| crystal | space group | case | theory | remark | result | lab value |
|---|---|---|---|---|---|---|
| BiSb₃SeTe₅ | - | isolated sheet | HSE06@PBE | - | computed maximum gap around the Fermi energy 0.966 eV; computed E_LUMO − E_HOMO 0.966 eV | - |
| BiSbSe₂Te | - | isolated sheet | PBE0@PBE | - | computed maximum gap around the Fermi energy 1.960 eV; computed E_LUMO − E_HOMO 1.960 eV | - |
| Mg₃H₄O₅ | P3̄m1, trigonal | Li on the Mg site (site 1 of 2), 1 in 12 | rev-vdW-DF2 | doubtful: the cell isn't fully relaxed | computed maximum gap around the Fermi energy 4.152 eV; computed E_LUMO − E_HOMO 0.000 eV | - |
| R-Nb₂O₅ | - | Ta on the Nb site, 1 in 8 | optB88-vdW | - | computed maximum gap around the Fermi energy 2.073 eV; computed E_LUMO − E_HOMO 2.073 eV | undoped Nb2O5 (amorphous): band gap 3.4 eV |
| In₃P₂As | I4̄m2, tetragonal | - | r2SCAN+D3(BJ) | - | computed maximum gap around the Fermi energy 0.544 eV; computed E_LUMO − E_HOMO 0.544 eV | - |
| ordered WS₀.₅Se₁.₅ | Pmn2₁, orthorhombic | - | DFT (PBEsol) | - | computed maximum gap around the Fermi energy 0.833 eV; computed E_LUMO − E_HOMO 0.833 eV | - |
| 2H-WSe₂ | - | under +0.8% of biaxial strain in the (0001) plane | DFT-LDA | - | computed maximum gap around the Fermi energy 0.801 eV; computed E_LUMO − E_HOMO 0.801 eV | WSe2 (P63/mmc): band gap 1.2 eV (n-type) |
| zincblende ZnS | - | O on the S site, 1 in 16 | HSE06@PBE | - | computed maximum gap around the Fermi energy 2.911 eV; computed E_LUMO − E_HOMO 2.911 eV | undoped ZnS (sphalerite, F-43m): band gap 3.6 eV |
| MoW₂S₄Se₂ | - | Fe on the W site (next to 6 S) in a sheet, 16.7% Fe | DFT (PBEsol) | doubtful: the moment doesn't fit the electron count, so bands are partly filled on this k-mesh | computed maximum gap around the Fermi energy 0.388 eV; computed E_LUMO − E_HOMO 0.000 eV | - |
| anatase HfO₂ | I4₁/amd, tetragonal | neutral Hf vacancy defect, 30-atom cell | DFT (PBEsol) | - | computed maximum gap around the Fermi energy 4.026 eV; computed E_LUMO − E_HOMO 0.225 eV | undoped HfO2 (phase not stated): band gap 5.8 eV (approximate) |
| zinc-blende GaP | F-43m | - | PBE+D3(BJ) | - | computed maximum gap around the Fermi energy 1.613 eV; computed E_LUMO − E_HOMO 1.613 eV | band gap 2.26 eV (cubic, 300 K) |
| KBiTe2 | R-3m | P substituting for Te, under -0.8% of biaxial strain in the (0001) plane, 1 in 14 | DFT-LDA | - | computed maximum gap around the Fermi energy 0.962 eV; computed E_LUMO − E_HOMO 0.000 eV | - |
| CuCrS2 | R3m | Zn substituting for Cr, 1 in 7 | DFT (PBE) | - | computed maximum gap around the Fermi energy 0.414 eV; computed E_LUMO − E_HOMO 0.000 eV | CuCrS2 (R3m): band gap 0.83 eV (nanostructure, UV-vis-NIR absorption) |
| ordered GaSe₀.₇₅S₀.₂₅ | P3m1, trigonal | neutral S vacancy defect, 32-atom cell | HSE06@PBE | doubtful | computed maximum gap around the Fermi energy 0.714 eV | - |
| BiLiF₆ | R3̄, rhombohedral | neutral Li interstitial, 32-atom cell | DFT-LDA | - | computed maximum gap around the Fermi energy 5.321 eV; computed E_LUMO − E_HOMO 0.049 eV | - |
| ordered Cd₀.₅Hg₀.₅Br₂ | P4̄m2, tetragonal | Li on the Cd site, under +2% of biaxial strain in the (001) plane, 1 in 4 | HSE06 hybrid DFT | - | computed maximum gap around the Fermi energy 2.242 eV; computed E_LUMO − E_HOMO 0.091 eV; net spin magnetic moment per cell 1 Bohr magnetons; maximum local spin moment 0.111 Bohr magnetons | - |
| Ta₂SrBa₃O₉ | P3̄m1, trigonal | - | r2SCANh | - | computed maximum gap around the Fermi energy 4.875 eV; computed E_LUMO − E_HOMO 4.875 eV | - |
| CeLi₈O₆ | R3̄, rhombohedral | neutral O vacancy defect, 30-atom cell | DFT-LDA | - | computed maximum gap around the Fermi energy 2.650 eV; computed E_LUMO − E_HOMO 0.000 eV | - |
| ordered Ga₀.₅Al₀.₅P₀.₂₅As₀.₇₅ | R3m, rhombohedral | Ge on the Ga site (next to 3 As and 1 P), 1 in 8 | r2SCAN+rVV10 | - | computed maximum gap around the Fermi energy 0.940 eV; computed E_LUMO − E_HOMO 0.000 eV | - |
| ordered Ga₀.₁₂₅Al₀.₈₇₅As | P4̄m2, tetragonal | Mg on the Al site (site 3 of 3), 1 in 14 | r2SCAN+rVV10 | - | computed maximum gap around the Fermi energy 1.730 eV; computed E_LUMO − E_HOMO 0.000 eV | - |
| In2Ga3N5 | R3m | - | B3LYP | - | computed maximum gap around the Fermi energy 1.754 eV; computed E_LUMO − E_HOMO 1.754 eV | In2Ga3N5 (alloy, P63mc): band gap 2.05 eV (film, optical transmission) |
| SnPbSSe | R3m, rhombohedral | - | PBE0@PBE | - | computed maximum gap around the Fermi energy 1.116 eV; computed E_LUMO − E_HOMO 1.116 eV | - |
| ordered Cd₀.₅Zn₀.₅S | Cmc2₁, orthorhombic | under -2% of biaxial strain in the (10-10) plane (on the ordered crystal's own axes) | HSE06 hybrid DFT | - | computed maximum gap around the Fermi energy 2.562 eV; computed E_LUMO − E_HOMO 2.562 eV | - |
| icosahedral boron arsenide (B₆As) | - | - | HSEsol | - | computed maximum gap around the Fermi energy 3.392 eV; computed E_LUMO − E_HOMO 3.392 eV | band gap 3.47 eV |
| Zn₃Cd₂MgO₆ | Cm, monoclinic | neutral antisite Cd on the Zn sublattice (site 1 of 3), 36-atom cell | DFT (PBE) | - | computed maximum gap around the Fermi energy 0.468 eV; computed E_LUMO − E_HOMO 0.468 eV | - |
| ordered ZnSi₀.₇₅Ge₀.₂₅N₂ | P1, triclinic | neutral Zn vacancy defect (site 1 of 4), 32-atom cell | DFT (PBEsol) | - | computed maximum gap around the Fermi energy 2.709 eV; computed E_LUMO − E_HOMO 0.000 eV | - |
| In7Te10 | R32 | - | DFT (PBE) | - | computed maximum gap around the Fermi energy 0.847 eV; computed E_LUMO − E_HOMO 0.847 eV | - |
| ordered W₀.₅Mo₀.₅S₂ | R3m, rhombohedral | neutral antisite S on the W sublattice, 24-atom cell | DFT (PBE) | - | computed maximum gap around the Fermi energy 0.250 eV; computed E_LUMO − E_HOMO 0.000 eV | W0.5Mo0.5S2 (R3m): optical gap 1.87 eV (nanostructure, 1 layer, 295 K, reflectance contrast) |
| ordered CdS₀.₂₅Se₀.₇₅ | R3m, rhombohedral | Bi on the Cd site (site 2 of 4), 1 in 16 | DFT (PBE) | - | computed maximum gap around the Fermi energy 1.029 eV; computed E_LUMO − E_HOMO 0.000 eV | - |
| AuBr | - | Te substituting for Br in a sheet, 12.5% Te | HSE06 hybrid DFT | - | computed maximum gap around the Fermi energy 1.876 eV; computed E_LUMO − E_HOMO 0.240 eV; net spin magnetic moment per cell 1 Bohr magnetons; maximum local spin moment 0.431 Bohr magnetons | - |
| ordered Hf₀.₇₅Zr₀.₂₅S₁.₂₅Se₀.₇₅ | Pm, monoclinic | - | DFT-LDA | - | computed maximum gap around the Fermi energy 0.358 eV; computed E_LUMO − E_HOMO 0.358 eV | - |
| ZnMg₂O₃ | P3̄m1, trigonal | F on the O site (next to 3 Mg and 3 Zn), under +3% of biaxial strain in the (0001) plane ({111} on the underlying cubic axes), 1 in 12 | DFT (PBEsol) | - | computed maximum gap around the Fermi energy 2.334 eV; computed E_LUMO − E_HOMO 0.000 eV | - |